Hf$_6$CN$_5$(100) surface (C2/m), 6.8 Å thick by DFT (PBEsol) => surface energy 1.57 J/m2
Sn$_6$Mn$_6$Hf (P6/mmm) by DFT (r2SCAN) => density of states within about 0.4 eV of the Fermi level 0.679 states/eV per atom, spin polarisation near the Fermi level -39.78 %, largest spin moment on one atom 3.670 μB [lab value: ordered moment = 2.18 μB (powder, for Mn, 2 K, neutron diffraction)]
BiSnAu$_2$(100) surface (Pmmn), 6.6 Å thick by vdW-DF3-opt1 => density of states within about 0.2 eV of the Fermi level 0.507 states/eV per atom
Al$_2$ZnPtCa (I4mm), gold-for-zinc substitution ($\mathrm{Au_{Zn}}$), site fraction 1/9 by DFT (LDA) (remark: doubtful: it includes the strain energy of another functional's geometry) => substitution energy -0.92 eV
ZnTa$_2$Br$_2$Cl$_4$ (C2/m) by DFT (LDA) (remark: doubtful: the average over energy may be far from the value at the Fermi level itself, and can even change the other way) => density of states within about 0.4 eV of the Fermi level 0.306 states/eV per atom
La$_4$SrBa$_2$O$_9$ (R3) by hybrid DFT (HSE06) => theoretical band gap 4.54 eV
Ga$_3$ZnCo$_4$(110) surface (P4/mmm), 4.0 Å thick by DFT (r2SCAN) (remark: doubtful) => surface energy 1.40 J/m2
Zn$_3$Mg$_2$O$_5$ (C2) by DFT (PBEsol) => formation energy -1.94 eV/atom
GeSi3C (R-3m), neutral Si-on-C antisite, 40-atom cell, from the pure elements by MS0 (remark: doubtful: it includes the strain energy of another functional's geometry) => formation energy -2.02 eV
ZnCdSSe (R3m), neutral sulfur vacancy ($\mathrm{V_{S}}$) (site 3 of 4), 48-atom supercell by r²SCAN+D3(BJ) => theoretical widest gap near the Fermi level 1.090 eV, theoretical gap between filled and empty levels 1.090 eV [lab value: Cd0.5Zn0.5S0.5Se0.5 (wurtzite, P63mc): band gap = 2.45 eV (film, 300 K, optical transmission)]
WCuBa$_2$O$_6$ (I4/mmm), neutral oxygen vacancy ($\mathrm{V_{O}}$) (6-fold site), 30-atom supercell by r²SCAN+D3(BJ)-ATM => net spin moment of the cell 1 μB, largest spin moment on one atom 0.384 μB
CaC$_4$O$_4$(110) surface (I4$_1$/amd), 7.3 Å thick by DFT (r2SCAN) => surface energy 0.44 J/m2
Ga$_4$ZrSc(010) surface (Imm2), 13.1 Å thick by hybrid DFT (HSE06) => theoretical band gap 0.00 eV
TaNiGe (P-62m), neutral Ta-on-Ni antisite, 27-atom cell by vdW-DF3-opt2 => density of states within about 0.4 eV of the Fermi level 0.591 states/eV per atom
W$_3$Fe(110) surface (Fm$\bar{3}$m), 6.5 Å thick by EAM (force field) => surface energy 2.47 J/m2
ZnRu$_6$V$_5$(010) surface (Cmmm), 18.9 Å thick by HISS => work function 5.03 eV
W$_6$Ta (R$\bar{3}$) by PET-MAD-S 1.6 (machine-learned potential) => formation energy -0.03 eV/atom
NaCl-type ScS, indium-for-scandium substitution ($\mathrm{In_{Sc}}$), site fraction 1/27 by DFT (r2SCAN) => substitution energy 3.90 eV
MoTe$_2$ (P$\bar{6}$m2), freestanding sheet, thickness of 2 layers by r²SCAN+rVV10 => ionization potential 5.08 eV [lab value: MoTe2 (P63/mmc): ionisation energy = 4.9 eV ((0001) face, photoemission)]
TlF(010) surface (Pmmn), 8.9 Å thick by DFT (PBEsol) => surface energy 0.18 J/m2
In$_4$S$_2$SeTe$_3$ (Imm2) by SOGGA (remark: doubtful: it includes the strain energy of another functional's geometry) => formation energy -0.21 eV/atom
stibnite (Sb$_2$S$_3$), arsenic-for-sulfur substitution ($\mathrm{As_{S}}$) (2-fold site), site fraction 1/24 by PET-OMat-S (machine-learned potential) (remark: doubtful: it includes the strain energy of another functional's geometry) => substitution energy 1.26 eV
In$_3$AuZr$_4$(110) surface (P4/mmm), 11.0 Å thick by DFT (r2SCAN) => surface energy 1.38 J/m2
Nb$_2$AgCuO$_6$ (P2$_1$) by optB86b-vdW (remark: doubtful: it includes the strain energy of another functional's geometry) => energy of mixing from CuNbO3 and AgNbO3 in the P21/c structure 20.75 meV/atom